First-principles data

Compound & Symmetry & System & Functional & Result & experimental value \\
\hline
In4Se3 & Pnnm & - & DFT-r2SCAN & Debye mean of the sound speeds 1.85 km/s; highest sound speed in any direction 3.35 km/s; lowest sound speed in any direction 1.24 km/s; acoustic impedance of a polycrystal 16.9 MRayl; least lattice thermal conductivity at 300 K by Cahill's model 0.37 W/(m K) & mean speed of sound 2.01 km/s (ultrasonic pulse-echo) \\
Tb$_{2}$InGe$_{2}$ & P4/mbm, tetragonal & - & DFT-r2SCAN & formation energy -0.83 eV/atom & - \\
orthorhombic In$_{3}$Li$_{2}$Ge$_{3}$ & Imm2 & (051)-oriented surface & DFT-PBEsol & surface energy 0.70 J/m2 & - \\
RbNaAl2(CN2)4 & P21212 & - & DFT-r2SCAN & shear modulus 35 GPa; Young's modulus 92 GPa & - \\
cubic ZrHf$_{2}$N$_{4}$ & Fd$\bar{3}$m & - & r2SCANh & volume 13.3 Å³/atom & - \\
CaScTaNbO3N3 & R3 & (10-14) surface & DFT-r2SCAN & surface energy 1.49 J/m2 & - \\
monoclinic Ti$_{2}$InO$_{5}$ & C2/m & - & DFT-r2SCAN & calculated least direct gap 2.12 eV & - \\
triclinic Al$_{3}$Ga$_{2}$SeI$_{9}$ & P1 & - & DFT-r2SCAN & density 3.65 g/cm³; energy above competing phases 21 meV/atom; cohesive energy 2.71 eV/atom & - \\
NH4Cl & P4/nmm & - & rev-vdW-DF2 & density 1.53 g/cm³; energy above competing phases -80 meV/atom & NH4Cl (solid, Pm-3m): density 1.527 g/cm³ (298 K, cubic) \\
rhombohedral LuGaB$_{2}$O$_{6}$ & R$\bar{3}$ & - & r2SCANh & static dielectric constant 11.0 & - \\
cubic Sn$_{5}$Rb$_{2}$As$_{6}$ & I$\bar{4}$3m & - & r2SCAN+rVV10 & calculated band gap 0.45 eV & - \\
trigonal Re$_{2}$SnO$_{6}$ & P$\bar{3}$1m & - & DFT-r2SCAN & density 9.91 g/cm³; energy above competing phases 78 meV/atom; cohesive energy 5.57 eV/atom & - \\
beta-iron monoboride & Pnma & - & DFT-r2SCAN & largest atomic moment 2.19 μB; magnetisation 0.00 T; size of the spin polarisation at Fermi level 0.00 %; lead of parallel spins over the best other order -11 meV per magnetic atom & ordered moment 1.1 μB (for Fe, 4 K, magnetisation), saturation moment per atom 0.56 μB (FeB type, bulk magnetic measurements) \\
orthorhombic Cu$_{5}$Te$_{4}$ & Pmm2 & - & DFT-r2SCAN & spin polarisation of the current, negative for the minority spin 0.00 %; lowest plasma frequency of any direction 0.92 eV; highest plasma frequency of any direction 4.95 eV; resistivity times mean free path 19.2 10⁻¹⁶ Ω m²; resistivity times mean free path, along the best axis 12.8 10⁻¹⁶ Ω m²; resistivity times mean free path, along the worst axis 289.0 10⁻¹⁶ Ω m² & - \\
tetragonal ordered Hf$_{0.5}$Ti$_{0.5}$NiGe & P$\bar{4}$m2 & (101)-oriented surface, nonmagnetic calculation & DFT-r2SCAN & surface energy 2.10 J/m2 & - \\
trigonal ordered BSe$_{0.5}$S$_{0.5}$ & P$\bar{3}$m1 & - & r2SCAN+D4 & bulk modulus 51 GPa & - \\
Tc2GaAlGeSi & P4mm & - & HSEsol & calculated band gap 1.16 eV & - \\
cubic SnLaLi & F$\bar{4}$3m & - & DFT-r2SCAN & density 5.43 g/cm³; cohesive energy 3.56 eV/atom; states at Fermi level 0.108 per eV per atom & - \\
MgBeTe2 & P-4m2 & - & r2SCAN+rVV10 & formation energy -0.68 eV/atom & - \\
tetragonal InBiS$_{2}$ & I$\bar{4}$2d & - & Meep, on r2SCAN+rVV10 & wire-grid extinction ratio at 193 nm 23.4 dB; wire-grid transmittance at 193 nm 28 % & - \\
tetragonal ordered Cd$_{0.5}$Zn$_{0.5}$In$_{2}$SnAs$_{4}$ & P$\bar{4}$2m & (103)-oriented surface & r2SCAN+rVV10 & surface energy 0.77 J/m2 & - \\
Sc4TaN5 & I4/m & double counting: following, bands: r2scan, kelvin: 600, wavelength: 633 & r2SCAN+DMFT at 600 K with no U on the anions & paramagnet's gap in DMFT's optics 0.0 eV; reflectance at 633 nm by DMFT 59 %; absorption coefficient at 633 nm by DMFT 32.7 per μm; weight of the conductivity under 0.5 eV by DMFT, as a share of the bands' 101 %; solar absorptance of a metal's flat surface by DMFT 42 %; daylight transmittance of a 10 nm film by DMFT 85 % & - \\
hexagonal InCu$_{3}$ & P6$_{3}$/mmc & - & DFT (LDA) & volume 13.1 Å³/atom & - \\
tetragonal Rh$_{5}$FeMg$_{4}$ & P4/mmm & (105)-oriented surface & DFT-r2SCAN & surface energy 1.80 J/m2 & - \\